First-principles data

BaPtAuIn (space group R3m, rhombohedral); r²SCAN; phonon resistivity ρph perpendicular to c at T = 300 K: 15.73 μΩ·cm; phonon-limited resistivity along the c axis at 300 K: 80.84 μΩ·cm; electron-phonon coupling parameter: 0.452; average distance an electron travels between collisions at 300 K: 7.633 nm
ordered Ge0.25Si0.75 (space group P2/m, monoclinic); r²SCAN; polycrystalline shear wave velocity: 4.591 km/s; Debye temperature from elastic constants: 550.0 K
MoCo2 (space group Cmcm); HISS+SOC; DOS within ~0.2 eV of EF: 0.472 states/eV per atom
ordered Sn0.5Ge0.5S0.5Se0.5 (space group R3m, rhombohedral), +4.5% (0001) biaxial strain, out-of-plane dimension fixed; r2SCAN+rVV10; calculated minimum direct band gap: 0.690 eV
In2Ga4P3Sb3 (space group P3m1, trigonal); HSE06; volume per atom: 26.3 Å3/atom
Lu2InF7 (space group Cmmm, orthorhombic); DD-r2SCANH; calculated Eg: 6.82 eV
In2B6N5P3 (space group P3m1, trigonal); MS2 (remark: doubtful: it includes the strain energy of another functional's geometry); ΔEf: -0.06 eV per atom
Sr2Fe2OSe2F2 (space group I4/mmm, tetragonal), at 8 GPa; PBEsol; volume per atom: 14.5 Å3/atom
Hf2ZrS3Se3 (space group P3m1, trigonal); SG4 (remark: doubtful: it includes the strain energy of another functional's geometry); ΔEf: -1.43 eV per atom
In2Ga3P3Se3 (space group Pmm2, orthorhombic); HISS; volume per atom: 24.0 Å3/atom
Cs2PdH6 (space group Fm-3m); HSE03; calculated Eg: 4.16 eV
Mn2W (space group I4/mmm, tetragonal); LDA; magnetic moment per atom: 0.96 μB per atom
BeCuGe2As4 (space group I-42m, tetragonal); PBEsol; lowest Γ-point phonon frequency excluding acoustic modes (imaginary reported as negative): 80.95 cm⁻¹
Na2TlTaSe4 (space group I-42m); rev-vdW-DF2; electron effective mass: 1.05 m₀
CaIrSn (space group P4/nmm, tetragonal), biaxially strained by +1.5% in the (001) plane; PET-OMat-S (machine-learned potential); lowest Γ-point phonon frequency excluding acoustic modes (imaginary reported as negative): 76.18 cm⁻¹
KRbNa2S2 (space group P4mm); HSE06; ΔEf: -1.15 eV per atom
GaAl4BAs6 (space group Cm); r²SCAN; ΔEf: -0.41 eV per atom
B3P2Sb (space group P3m1, trigonal), biaxially strained by -1% in the (0001) plane; r²SCAN; volume per atom: 13.5 Å3/atom
Cs3TaS2Se2 (space group Fmm2), +2% biaxial strain in the (001) plane; HSE06; calculated Eg: 3.39 eV
Zr6RuAlC4 (space group P-6m2, hexagonal); PBEsol; volume per atom: 15.0 Å3/atom
FePb2 (space group P42/mnm); PBEsol (remark: not the ground state); volume per atom: 23.6 Å3/atom
Sr2PtO4 (space group Cmmm, orthorhombic), at the lattice parameters of Ca2PtO4; r²SCAN; calculated Eg: 1.05 eV
cubic potassium tetrahydridoborate (space group F-43m, cubic); HSE06; calculated minimum direct band gap: 7.750 eV
Cd2HgZnSe4 (space group Cm), +1.6% biaxial strain in the (001) plane; HSE06; calculated Eg: 1.03 eV
BaGe2O5 (space group P-1); r²SCAN; crystal density: 6.052 g/cm^3; ⟨dNN⟩: 1.897 angstrom; lattice parameter along the a axis: 5.658 angstrom; unit-cell parameter b: 5.717 angstrom; lattice constant c: 7.062 angstrom; Ba–neighbour distance averaged over the 8 closest atoms: 2.712 angstrom
NaGaIn2Cl6 (space group R-3, rhombohedral); HSE06; volume per atom: 26.8 Å3/atom
zinc-blende mercury(II) selenide (space group F-43m, cubic); r²SCAN; volume per atom: 29.7 Å3/atom [measured: volume 27.98 Å³/atom (diffraction)]
Rb2SrCdAs2 (space group P-4m2, tetragonal); LDA; bulk modulus: 28 GPa
Sr3Ti2ZrO9 (space group P-3m1, trigonal), biaxially strained by -1.2% in the (0001) plane; G0W0+BSE; EB of the lowest-lying direct exciton: 0.545 eV; energy of the lowest optically active exciton: 3.993 eV; n(589 nm) with excitonic effects: 2.225
Be3ZnSeTe3 (space group R3m, rhombohedral); r²SCAN; calculated minimum direct band gap: 2.075 eV
MgCd3Se4 (space group P3m1); GW (G0W0 from r2SCAN); calculated minimum direct band gap: 2.050 eV
L12 TaRh3; PBEsol; electron-phonon coupling parameter: 0.225; average distance an electron travels between collisions at 300 K: 13.96 nm